Crystal & Symmetry & System & Method & Enthalpy of formation [eV/atom] & measured \\
\hline
BaTi2Al20 & Fd-3m, #227 & - & DFT (r2SCAN) & -0.17 & - \\
SrWO4 & Cmc21, #36 & - & DFT (r2SCAN) & -2.79 & SrWO4 (tetragonal, I41/a): formation enthalpy -1639.7 kJ/mol (298 K) \\
PbCdTeO6 & P312, #149 & - & r2SCANh & -1.08 & - \\
Zn2GeTe4 & I-42m, #121 & - & r2SCAN+rVV10 & -0.31 & - \\
Ge4TeSe3 & R3m & - & r2SCAN+rVV10 & -0.13 & - \\
Hf3NiPt2 & Pnma, #62 & - & DFT (r2SCAN) & -0.94 & - \\
TlLa4AlTiTa4O20 & P21, #4 & - & DFT (r2SCAN) & -3.30 & - \\
Pt2CuSi2 & P-3m1, #164 & - & DFT (r2SCAN) & -0.49 & - \\
Mg7Cd3Zn2As8 & Pmm2, #25 & - & r2SCANh & -0.55 & - \\
ScInTe3 & Pnma, #62 & - & DFT (r2SCAN) & -0.95 & - \\
Ni10Al7Bi & I4/mmm, #139 & - & DFT (r2SCAN) & -0.51 & - \\
Ba2Gd2Co6B6Br & Amm2 & - & DFT (r2SCAN) & -0.55 & - \\
K4Mo2O7(O2) & P1, #1 & - & hybrid DFT (HSE06) & -1.91 & - \\
PbSnTa2S4 & Cm, #8 & no spin & r2SCAN+rVV10 & -0.92 & - \\
Sr32Se31 & Pm-3m, #221 & - & DFT (r2SCAN) & -2.33 & - \\
Cd2ZnO3 & Imm2, #44 & - & hybrid DFT (HSE06) & -1.16 & - \\
MnSn3 & P-1, #2 & - & DFT (r2SCAN) & 0.10 & - \\
K2Zr3Pd9P7 & P-6, #174 & - & r2SCAN+rVV10 & -0.84 & - \\
Sr3Nb4Zn10 & P-6m2, #187 & - & r2SCAN+rVV10 & -0.11 & - \\
GeS2 & P-3m1 & - & r2SCAN+rVV10 & -0.28 & GeS2 (P21/c): formation enthalpy -125 kJ/mol, or -0.431 eV per atom (at 298 K, by fluorine bomb calorimetry) \\
Ir2Ga2Al & I4/mmm, #139 & - & DFT (r2SCAN) & -0.54 & - \\
La12AgTa3O28 & P2/m, #10 & - & r2SCANh & -3.36 & - \\
WTeSe & P21/m, #11 & - & r2SCAN+rVV10 & -0.35 & - \\
CO2 & Cmce, #64 & - & r2SCAN+rVV10 & -1.38 & - \\